formula & symmetry & method & atomic volume [Å^3/atom] & lab value \\
\hline
rhombohedral ordered Sr0.5Ca0.5O & R-3m, No. 166 & r²SCAN+rVV10 & 15 & - \\
rhombohedral Fe2Mn3O8Si & R3m, No. 160 & r²SCAN+U & 11 & - \\
monoclinic O6Sb2W & Pc, No. 7 & r²SCAN+D4 & 14 & O6Sb2W (P-1): volume = 14.04 Å³/atom (295 K, diffraction) \\
orthorhombic NaFeCl4 (sodium tetrachloroferrate(III)) & P2_12_12_1, No. 19 & r²SCAN+U+rVV10 & 25 & volume = 26.45 Å³/atom (diffraction) \\
monoclinic Cu5LaS4 & P2/m, No. 10 & GGA-PBE & 18 & - \\
triclinic CoI10Y6 & P-1, No. 2 & r²SCAN+U+rVV10 & 36 & - \\
hexagonal HfPt3 & P6_3/mmc, No. 194 & GGA-PBE & 16 & - \\
orthorhombic KNO & Cmce, No. 64 & r²SCANh & 19 & - \\
triclinic Br6CuNb & P1, No. 1 & r²SCAN+D4 & 29 & - \\
ThSiTe & I4/mmm & r²SCAN & 27 & - \\
Na2NiRh3B4 & C222 & r²SCAN & 13 & - \\
rhombohedral Co2Cs2O5 & R-3m, No. 166 & r²SCAN+rVV10 & 18 & - \\
rhombohedral CaCl6Mn & R3, No. 146 & r²SCAN+U & 27 & - \\
tetragonal ClKS4Th2 & I4/mcm, No. 140 & HSE06+D3 & 25 & - \\
tetragonal CeO4Po & P4/mmm, No. 123 & r²SCAN & 13 & - \\
Ba3Zr2S7 & Cmcm & r²SCAN+rVV10 & 27 & Ba3Zr2S7 (I4/mmm): volume = 26.55 Å³/atom (295 K, diffraction) \\